When a Nb-on-Zr substitution (Nb_Zr) (14-fold site) in Co1 Si2 Zr1 (No. 71) (1 out of 8) is calculated with hybrid DFT (HSE06), the energy of substitution is 1.70 eV.
When Cu1 Ga1 La1 Ni1(112̄0) (No. 160) (6.3 Å thick film) is calculated with DFT (r2SCAN), the computed bandgap energy is 0.00 eV.
When Co1 H1 O2 (No. 166) is calculated with DFT (PBEsol), the average volume per atom is 7.5 A^3/atom. As measured, Co1 H1 O2 (P63/mmc) has a volume of 7.77 Å³/atom (diffraction).
We ran r²SCAN+rVV10 on a neutral Pb antisite on the Te site (Pb_Te) (next to 6 Pb) in Mg1 Pb3 Se2 Te2 (No. 160) (32-atom simulation cell, with respect to the elemental phases) and found that its E_form is 2.52 eV.
When Ag1 Cu1 In2 Ni2(112̄0) (No. 156) (4.3 Å thick film) is calculated with DFT (r2SCAN), the surface energy is 0.97 J m⁻².
When Cd substituting for Ti in Ti3AlC (R-3m) (1 in 21) is calculated with DFT (LDA), the mean density of states in a window of roughly ±0.4 eV centred on E_F is 0.692 states/eV per atom.
We ran DFT (r2SCAN) on As2 Cu1 Mn2 O8 (No. 2) and found that its lattice parameter along the a axis is 5.093 Å, its unit cell dimension b is 5.446 Å, its lattice parameter c is 6.803 Å, its crystal density is 4.559 g/cm³, its average nearest-neighbor distance is 1.763 Å and its shortest interatomic distance is 1.667 Å.
We ran r²SCANh on a neutral Ba antisite on the Hg site (Ba_Hg) in Ba1 Hg1 Sn1 Sr1 (No. 216) (32-site supercell) (remark: doubtful: the run may have ended in a false, metastable or unconverged electronic or spin state) and found that its computed max. energy gap near E_F is 0.488 eV, its computed energy separation between the highest filled and lowest empty states is 0.488 eV, its total magnetic moment per cell is 2 Bohr magnetons and its largest single-site spin moment (m_max) is 0.093 Bohr magnetons.
We ran DD-r²SCANH on a Ti-on-Rh substitution (Ti_Rh) in Ac1 H6 Rh1 (No. 166) (1 out of 4) (remark: doubtful) and found that its computed max. energy gap near E_F is 2.140 eV.
When an As-on-Se substitution (As_Se) in Ag3 Br1 Se3 Te1 (No. 160) (1 out of 12) is calculated with DFT (PBEsol), the energy of substitution is 0.90 eV.
We ran DFT (r2SCAN) on a neutral W monovacancy (V_W) (site 1 of 3) in ordered TaW₂.₅Mo₀.₅ (No. 55) (32-site supercell) and found that its avg. 1NN radial relaxation around the defect (+ outward, − inward) is -0.038 Å and its maximum displacement of a host atom from its unrelaxed position is 0.067 Å.
When Pd2NiZn (Fm-3m) is calculated with DFT (LDA), the mean density of states in a window of roughly ±0.4 eV centred on E_F is 1.468 states/eV per atom, the spin polarization near the Fermi level is -21.17 % and the largest single-site spin moment (m_max) is 0.245 Bohr magnetons.
When La2 Lu1 O6 Sc1 (No. 187) is calculated with SevenNet-0 (machine-learned potential) (remark: without LO-TO splitting), the ω_max(Γ) is 656 cm-1.
When Pd7 Sn1 Te8 (No. 156) (near pair) is calculated with rev-vdW-DF2, the mean density of states in a window of roughly ±0.4 eV centred on E_F is 0.537 states/eV per atom.
When neutral Ar at an interstitial site (Arᵢ) in Be1 Te2 Zn1 (No. 115) (32-site supercell) is calculated with hybrid DFT (HSE06), the maximum displacement of a host atom from its unrelaxed position is 0.197 Å.
We ran PET-MAD-S 1.6 (machine-learned potential) on Ca1 Sr5 Zn6(100) (No. 65) (8.0 Å thick film) and found that its surface energy is 0.60 J m⁻².
When Al4 Ca1 Ir2 Rh1(101̄0) (No. 166) (4.9 Å thick film) is calculated with DFT (PBEsol), the WF is 3.88 eV.
We ran DFT (r2SCAN) on a neutral P vacancy (next to 1 B) in Ga3Al2B3P8 (P222) (32-atom cell) and found that its computed max. energy gap near E_F is 0.317 eV and its computed energy separation between the highest filled and lowest empty states is 0.000 eV.
We ran DFT (PBEsol) on RuCuAl4 (P4/nbm) and found that its computed bandgap energy is 0.00 eV.
When neutral B at an interstitial site (Bᵢ) in O12 Sr3 Ta4 (No. 204) (38-atom simulation cell, with respect to the elemental phases) is calculated with DFT (r2SCAN), the E_form is 3.83 eV.
When Hf3Zr3AuSb2 (P31m) is calculated with MS0, the mean density of states in a window of roughly ±0.4 eV centred on E_F is 0.623 states/eV per atom.
When Mo4 Pd4 V1 W7 (No. 107) is calculated with DFT (r2SCAN) (remark: doubtful: the average over energy may be far from the value at the Fermi level itself, and can even change the other way), the mean density of states in a window of roughly ±0.4 eV centred on E_F is 0.704 states/eV per atom.
When Cr2AlInSe6 (Cm) is calculated with rev-vdW-DF2, the average volume per atom is 23.0 A^3/atom.
When a Ta-on-Mo substitution (Ta_Mo) in WC-type MoC (1 out of 18) is calculated with rev-vdW-DF2, the mean density of states in a window of roughly ±0.4 eV centred on E_F is 0.261 states/eV per atom.